Computed values

| Crystal | Space group | Case | Theory | Remark | Result | experiment |
|---|---|---|---|---|---|---|
| DyIrSi3 | I4mm, no. 107 | +2% uniaxial strain along [100] | PBEsol | - | lattice parameter c 9.736 angstrom; crystallographic density D_x 8.609 g/cm3; average nearest-neighbor distance ⟨d_NN⟩ 2.481 angstrom; shortest Ir–X distance (X in the first shell) 2.318 angstrom; longest Ir bond length in the first coordination shell 2.367 angstrom; strain averaged over the two transverse directions -0.506 % | - |
| irarsite (IrAsS) | P213, no. 198 | - | HSE06 | - | calculated E_g^dir 2.907 eV | - |
| Li2TiF6 (lithium hexafluorotitanate) | P-31m, no. 162 | - | r²SCAN+D3(BJ) | - | heat of formation -3.5 eV/atom | - |
| BaSrPb | F-43m, no. 216 | - | PET-OMAD-S (machine-learned potential) | - | arithmetic mean of the Voigt and Reuss shear moduli 7.94 GPa; Hill Young's modulus E_H 20.90 GPa; elastic constant C11 35.81 GPa; elastic constant C12 10.55 GPa; elastic constant C44 5.76 GPa; Poisson's ratio ν_H in the Hill approximation 0.316 | - |
| NbOIBr | P1, no. 1 | - | SevenNet-l3i5+D3(BJ) (machine-learned potential) | - | heat of formation -1.5 eV/atom | - |
| MnNi2Zn4 | R-3m | - | r²SCAN+rVV10 | - | DOS within ~0.2 eV of E_F 0.444 states/eV per atom; spin polarisation near the Fermi level -24.86 %; largest on-site spin moment 3.843 Bohr magnetons | - |
| CsCo2P2 | I4/mmm, no. 139 | +0.8% uniaxial strain along [001] | r²SCAN | - | strain averaged over the two transverse directions -0.124 % | - |
| In4GaSb5 | Imm2 | -2.4% biaxial strain in the (001) plane | PET-OMAD-S (machine-learned potential) | - | min. optical phonon freq. at Γ (imag. as negative) 32.31 cm-1 | - |
| Ni2VPO7 | Cm, no. 8 | - | MACE-MPA-0 (machine-learned potential) | - | arithmetic mean of the Voigt and Reuss shear moduli 58.58 GPa; Hill Young's modulus E_H 152.5 GPa; Poisson's ratio ν_H in the Hill approximation 0.302; isotropic aggregate V_P 7.103 km/s; shear sound speed (polycrystalline) 3.784 km/s; θ_D from elastic constants 557.9 K | - |
| Hg2AgInSe4 | I-42m, no. 121 | - | PBEsol | - | elastic constant C44 21.27 GPa; Poisson's ratio ν_H in the Hill approximation 0.375; isotropic aggregate V_P 3.218 km/s; shear sound speed (polycrystalline) 1.439 km/s; θ_D from elastic constants 159.0 K | - |
| Sr4SbTe2Cl | I4/mmm | - | PET-MAD-S 1.6 (machine-learned potential) | - | volume 36 Å³ per atom | - |
| Ti2MoWGe4Si4 | C222, no. 21 | - | PBEsol | - | volume 14 Å³ per atom | - |
| LiHgBr3 | C2/m, no. 12 | +0.5% biaxial strain in the (001) plane | sX-LDA | - | calculated E_g^dir 2.723 eV | - |
| Rh2PdZn3 | P4/mmm, no. 123 | at 4 GPa | r²SCAN | - | unit cell dimension a 2.981 angstrom; lattice parameter c 8.914 angstrom; crystallographic density D_x 10.66 g/cm3; average nearest-neighbor distance ⟨d_NN⟩ 2.565 angstrom; shortest Pd–X distance (X in the first shell) 2.610 angstrom; longest Pd bond length in the first coordination shell 2.610 angstrom | - |
| GeAs2Te4 | R-3m, no. 166 | +2.4% biaxial strain in the (0001) plane | r²SCAN+rVV10 | - | volume 28 Å³ per atom | - |
| Ge2Si2C | R3m, no. 160 | +1.2% biaxial strain in the (0001) plane | r²SCAN | - | volume 17 Å³ per atom | - |
| MnInNO | Pmc21, no. 26 | on the lattice of MgInNO | PBEsol+DMFT | - | largest local d moment surviving at long times in the paramagnet 4.736 Bohr magnetons; max. instantaneous d moment 4.764 Bohr magnetons | - |
| Rh2In2Sn | P-3m1, no. 164 | -1.5% biaxial strain in the (0001) plane | SevenNet-l3i5 (machine-learned potential) | - | volume 20 Å³ per atom | - |
| MgZn3Se4 | R3m, no. 160 | - | r²SCAN | - | volume 24 Å³ per atom | - |
| Li2Pb | Cmcm | - | HSE06 | - | DOS within ~0.2 eV of E_F 0.219 states/eV per atom | - |
| CsK2P | Fm-3m, no. 225 | - | r²SCAN+D3(BJ) | - | heat of formation -0.4 eV/atom | - |
| Y3ScCu4Si4 | C2/m | - | PBEsol | - | shear sound speed (polycrystalline) 3.450 km/s; θ_D from elastic constants 440.1 K | - |
| SrLaYF8 | C2, no. 5 | - | vdW-DF-cx | doubtful | effective mass of electrons 6.75 mₑ | - |
| scheelite-type zirconium germanate | - | +1.5% biaxial strain in the (001) plane | HSE06 | - | unit cell dimension a 4.935 angstrom; lattice parameter c 10.42 angstrom; crystallographic density D_x 5.964 g/cm3; average nearest-neighbor distance ⟨d_NN⟩ 1.844 angstrom; shortest O–X distance (X in the first shell) 1.779 angstrom; longest O bond length in the first coordination shell 1.779 angstrom | unstrained ZrGeO4 (I41/a): a = 4.866, c = 10.55 Å (diffraction) |
| Hf2Zr2S3Se5 | P3m1 | +3% biaxial strain in the (0001) plane | HSE06+D3(BJ) | - | volume 24 Å³ per atom | - |
| Al3BN2P2 | P-4m2 | +2.4% biaxial strain in the (001) plane | TPSS | - | energy difference ΔE with respect to the unstrained lattice 9.503 meV per atom; average in-plane stress (σ_xx + σ_yy)/2 (tensile > 0) 4.803 GPa | - |
| LuPd2Sn | Fm-3m | +2.25% shear strain between [001] and [110] | MACE-MPA-0 (machine-learned potential) | - | energy difference ΔE with respect to the unstrained lattice 1.472 meV per atom; shear stress 1.128 GPa | - |
| Hf2RhNi | P4/mmm | - | HSE06 | - | volume 17 Å³ per atom | - |
| Ti2IrRh3Sn2 | C222, no. 21 | - | PBEsol | - | bulk elastic modulus 215 GPa | - |
| ScGaCO | P63mc, no. 186 | - | PBEsol | - | θ_D from elastic constants 675.5 K | - |
| HfNb3Ru2N6 | P3m1, no. 156 | - | r²SCAN | - | crystallographic density D_x 9.440 g/cm3; average nearest-neighbor distance ⟨d_NN⟩ 2.116 angstrom; unit cell dimension a 3.040 angstrom; lattice parameter c 16.34 angstrom; average of the 6 shortest interatomic distances from the Ru site 2.259 angstrom | - |
| Na3HgF6 | R3, no. 146 | at 12 GPa | HSE06 | - | volume 12 Å³ per atom | - |